First-principles data

[PET-OMAD-S+D3(BJ) (machine-learned potential)] cubic aluminum arsenide: energy of formation = -0.36 eV/atom; vs experiment: formation enthalpy -116.3 kJ/mol (zincblende, 300 K)
[DFT (PBEsol)] Nb6AlGa in Pm-3, 1:1 superlattice: energy of formation = -0.20 eV/atom
[DFT (r2SCAN)] InGaS2 in Pmn21: hole mass (harmonic mean over directions) = 0.497 m_e
[DFT (PBEsol)] α-GeTe in R3m: lattice constant a = 4.162 Å, lattice constant c = 10.47 Å, density = 6.348 g/cm³, mean distance to the nearest neighbour = 2.831 Å, mean distance from Ge to its 6 nearest neighbours = 2.977 Å; vs experiment: a = 4.16, c = 10.677 Å (powder XRD), density 6.19 g/cm³ (rhombohedral)
[DFT (r2SCAN)] NbWTa2S3Te3Se2 in P3m1, 2:2 superlattice: computed band gap = 0.00 eV
[DFT (PBE)] PtPdTe4 in P2/m: computed band gap = 0.00 eV
[SCAN] TaSiC2 in P6_3mc: density of states within about 0.4 eV of the Fermi level = 0.310 states/eV per atom
[DFT (PBEsol)] NiTa2 in Fm-3m: lattice constant a = 5.880 Å, density = 13.74 g/cm³, mean distance to the nearest neighbour = 2.546 Å, mean distance from Ni to its 8 nearest neighbours = 2.546 Å
[DFT (PBE)] tetragonal perovskite lead titanate: lattice constant a = 3.842 Å, lattice constant c = 4.760 Å, density = 7.163 g/cm³, mean distance to the nearest neighbour = 1.993 Å, mean distance from Pb to its 4 nearest neighbours = 2.488 Å; vs experiment: a = 3.899, c = 4.153 Å (tetragonal perovskite, 298 K), density 7.9 g/cm³ (single crystal)
[hybrid DFT (HSE06)] ScBiSe2Te, free-standing 2D crystal, 2L, θ = 180°, Te aligned over a subsurface Se atom (remark: doubtful): electron affinity = 3.63 eV
[DFT (LDA)] Ag2CuIn in Pmm2: computed band gap = 0.00 eV
[BLYP] CsKSn2I6 in P4/mmm, 1:1 superlattice: mean electron mass = 0.15 m_e
[PET-OMat-S (machine-learned potential)] 2H-silver cobalt oxide: volume = 11.2 Å³/atom
[DFT (r2SCAN)] chalcopyrite CuGaSe2 in I-42d: mean electron mass = 0.06 m_e
[DFT (PBE)] Sn2Si3Ge3 in P2_1, 2:2 superlattice: density = 4.446 g/cm³, mean distance to the nearest neighbour = 2.463 Å, lattice constant a = 6.820 Å, lattice constant b = 7.158 Å, lattice constant c = 8.256 Å, β of the conventional cell = 90.01 °
[MS2] Al2VSbO8 in P3m1, 1:1 superlattice: mean electron mass = 0.97 m_e